Simulation summary

In the lab, unstrained Ni2MnGa (phase not stated) shows a band gap of 0 eV (metallic, no gap).
Q: What does PBE give for cubic Ni2MnGa (Fm-3m) (biaxial ε∥ = +1%, (001) plane)?
A: The theoretical band gap is 0.00 eV.

As measured, ZnS (zincblende, F-43m) has a band gap of 3.8 eV (direct).
Task: estimate the TPSS result for trigonal zinc sulfide (ZnS) (P3_121).
Answer: theoretical band gap 0.00 eV

Task: estimate the LDA result for orthorhombic BaSrZrHfO6 (Pmmm).
Answer: theoretical band gap 3.33 eV

Experiment gives PbSnO3 (Fd-3m) a band gap of 2.8 eV (powder, UV-vis diffuse reflectance).
Task: estimate the GW (G0W0 from PBEsol) result for cubic perovskite lead metastannate.
Answer: theoretical band gap 2.14 eV